CuSn (P4/mmm, no. 123)
functional: GGA-PBE
average DOS within approximately ±0.2 eV of the Fermi level: 0.394 states/eV per atom
average electron speed at the Fermi level: 12.01 10⁵ m/s
elastic stiffness coefficient c11: 76.97 GPa
elastic stiffness coefficient c12: 60.70 GPa
elastic stiffness coefficient c13: 74.08 GPa
elastic stiffness coefficient c33: 78.80 GPa

ScH2F (P4/mmm)
functional: GGA-PBE
E_f: -1.5 eV atom⁻¹

gallium arsenide (GaAs), uniaxial strain ε = -0.8% along [110]
functional: SevenNet-0 (machine-learned potential)
cell volume per atom: 24 Å^3/atom
measured: unstrained GaAs (F-43m): volume 22.59 Å³/atom (diffraction)

VNb₂CN₂ (I4mm, no. 107)
functional: SevenNet-l3i5 (machine-learned potential)
elastic stiffness coefficient c44: 68.54 GPa
ν (Hill average): 0.308
speed of sound (longitudinal, polycrystalline): 7.571 km s⁻¹
v_t (polycrystal): 3.989 km s⁻¹
elastic-constant Debye temperature T_D: 605.7 K

NbK₆SbSe₈ (R3, no. 146)
functional: GGA-PBEsol
E_f: -1.0 eV atom⁻¹

NaCl-type lanthanum arsenide, -3.6% (001) biaxial strain, out-of-plane dimension fixed
functional: PBE+D3(BJ)
remark: without LO-TO splitting
maximum zone-center phonon frequency (no LO-TO splitting): 178 1/cm

Pb3C2Ge (P3m1), +1.5% uniaxial strain along [0001]
functional: PW91
average DOS within approximately ±0.2 eV of the Fermi level: 0.245 states/eV per atom

Sr2ZrRuO6 (P4/mbm), +1% uniaxial strain along [110]
functional: LDA
average DOS within approximately ±0.4 eV of the Fermi level: 0.370 states/eV per atom
energy relative to the unstrained structure: 0.817 meV atom⁻¹
uniaxial normal stress (compression negative): 2.205 GPa